{"compound": "Al2CoRu", "space_group": "P21, #4", "system": "(001) slab, 9.3 Å thick layer", "method": "LDA", "average nearest-neighbour interatomic distance [angstrom]": 2.395, "film thickness t from the outermost nuclear positions [angstrom]": 7.704, "shortest interatomic distance [angstrom]": 2.344}
{"compound": "Mo3CrC2N2", "space_group": "P-6m2, #187", "system": "neutral carbon vacancy, 32-atom host supercell, chemical potentials taken from the elemental phases", "method": "PBEsol", "defect formation enthalpy ΔHf [eV]": 1.67}
{"compound": "ZnHgTi2O4Cl4", "system": "sheet", "method": "HSE06", "computed bandgap energy [eV]": 3.33}
{"compound": "TiNbO4", "system": "(100) film, about 10 Å thick ({110} on the underlying tetragonal axes), with S for the outermost O", "method": "PBEsol", "magnetic moment per atom [μB/atom]": 0.07}
{"compound": "In2Au", "space_group": "P4/nmm, #129", "system": "(100) slab, 7.1 Å thick layer", "method": "PBEsol", "work function Φ [eV]": 3.96}
{"compound": "Zr2CN", "space_group": "R-3m, #166", "system": "(10-10) slab, 4.7 Å thick layer", "method": "r²SCAN", "remark": "doubtful: it includes the strain energy of another functional's geometry", "surface energy σ [J m⁻²]": 3.31}
{"compound": "SnPbSTe", "space_group": "R3m, #160", "system": "neutral tellurium vacancy, 28-atom host supercell, chemical potentials taken from the elemental phases", "method": "MACE-MPA-0 (machine-learned potential)", "defect formation enthalpy ΔHf [eV]": 1.36}
{"compound": "alpha-cristobalite GaPO4", "system": "(110) slab, 9.9 Å thick layer", "method": "PBE+D3", "E_vac − E_CBM [eV]": 4.14}
{"compound": "Si4C3Ge", "space_group": "Cm", "method": "PET-OMAD-S (machine-learned potential)", "volume [Å^3/atom]": 12.6}
{"compound": "WMoN2", "space_group": "Pnnm", "system": "(100) surface, 9.9 Å film", "method": "PBEsol", "remark": "doubtful: it includes the strain energy of another functional's geometry", "surface energy σ [J m⁻²]": 2.36}
{"compound": "MnCrAs2", "system": "(010) film, slab thickness of about 12 Å, indexed in the ordered cell, Cr atoms nearest the surface replaced with Fe", "method": "r²SCAN", "computed bandgap energy [eV]": 0.00}
{"compound": "Ta2O5", "space_group": "Pmmn", "system": "(100) surface, 9.6 Å film", "method": "HSE06@PBE", "computed Eg (direct) [eV]": 4.366, "lab value": "bulk Ta2O5 (Amm2): band gap = 4.0 eV (powder, diffuse reflectance)"}
{"compound": "Ru3IrO8", "space_group": "P2/m", "system": "N substituting for O (site 4 of 4), 6.25% N", "method": "LDA", "a [angstrom]": 4.431, "b [angstrom]": 3.085, "lattice constant c [angstrom]": 8.879, "average of the 3 shortest interatomic distances from the doping site [angstrom]": 1.898, "relative change in volume per atom [%]": 0.160}
{"compound": "W", "system": "(111) film, roughly 7 angstroms thick", "method": "r2SCAN+rVV10", "computed bandgap energy [eV]": 0.00}
{"compound": "AlGa3N4", "space_group": "Cm, #8", "method": "PBE", "average distance d_avg from Ga to the 4 nearest atoms [angstrom]": 1.967}
{"compound": "AlGaP2", "space_group": "R3m, #160", "system": "carbon-for-phosphorus substitution (next to 1 Al and 3 Ga), substitution level 1/14", "method": "PBEsol", "a [angstrom]": 3.803, "lattice constant c [angstrom]": 18.76, "average of the 4 shortest interatomic distances from the doping site [angstrom]": 2.009, "relative change in volume per atom [%]": -3.531}
{"compound": "NbS2Cl2", "space_group": "C2/m", "method": "PBE+D3(BJ)", "computed maximum bandgap in the neighbourhood of the Fermi energy [eV]": 1.378, "computed energy separation between the highest filled and lowest empty states [eV]": 1.378, "lab value": "band gap = 1.89 eV (single crystal, 298 K, indirect, optical absorption)"}
{"compound": "HfRuP", "space_group": "P31m", "system": "neutral P vacancy (next to 6 Hf and 3 Ru), 27-atom cell, from the pure elements", "method": "r²SCAN", "defect formation enthalpy ΔHf [eV]": 4.09}
{"compound": "InAl3As4", "space_group": "I4/mmm", "method": "LDA", "remark": "doubtful: it includes the strain energy of another functional's geometry", "formation energy per atom [eV per atom]": -0.19}
{"compound": "LiH", "space_group": "Fm-3m, #225", "system": "(001) slab, 10.1 Å thick layer", "method": "RPBE", "computed Eg (direct) [eV]": 2.996}
{"compound": "AlPtCoTi", "space_group": "Pmmm, #47", "method": "PET-OMat-S (machine-learned potential)", "polycrystalline shear modulus in the Voigt-Reuss-Hill approximation [GPa]": 66.86, "E_VRH [GPa]": 177.6, "isotropic Poisson ratio (VRH)": 0.329}
{"compound": "β-GaSe", "space_group": "P63/mmc", "system": "sheet, 1 layer", "method": "PET-OMAD-S+D3(BJ) (machine-learned potential)", "energy of cleavage [J m⁻²]": 0.48}
{"compound": "baddeleyite-type HfO2", "system": "(001) slab, 5.2 Å thick layer", "method": "PBE", "surface energy σ [J m⁻²]": 1.16}
{"compound": "Fe4Ni", "system": "(001) film, about 7 Å thick, with W for the outermost Fe", "method": "PBEsol", "work function Φ [eV]": 4.99}